* CuAl2 (I4/mcm): r2SCAN+rVV10 on rescaled r2SCAN geometries E_f -0.1 eV per atom [measured: formation enthalpy -9.75 kcal/mol (298 K)]
* vanadium dioxide(R): r2SCAN+rVV10//rev-vdW-DF2 (remark: not checked against measurements; has imaginary modes; open d shells are described poorly without a U) E_f -2.7 eV per atom [measured: formation enthalpy -713 kJ/mol, or -2.46 eV/atom (tetragonal)]
* TaH2 (Fm-3m): optB88-vdW//rev-vdW-DF2 (remark: not checked against measurements) E_f -0.1 eV per atom
* diniobium nitride (P-31m): RPBE on rescaled r2SCAN geometries E_f -0.8 eV per atom [measured: formation enthalpy -255.6 kJ/mol (298.15 K, combustion bomb calorimetry)]
* zirconium diboride (P6/mmm): optB86b-vdW on r2SCAN geometries E_f -1.1 eV per atom [measured: formation enthalpy -310 kJ/mol (298 K, vapour pressure)]
* WAl5 (P6322): RPBE//rev-vdW-DF2 E_f -0.2 eV per atom
* IrAl3 (P63/mmc): r2SCAN+rVV10//rev-vdW-DF2 E_f -0.7 eV per atom
* Nb3I8 (R-3m): r2SCAN+rVV10//rev-vdW-DF2 (remark: not checked against measurements; open d shells are described poorly without a U) E_f (from solid Nb and I₂ gas) -0.9 eV per atom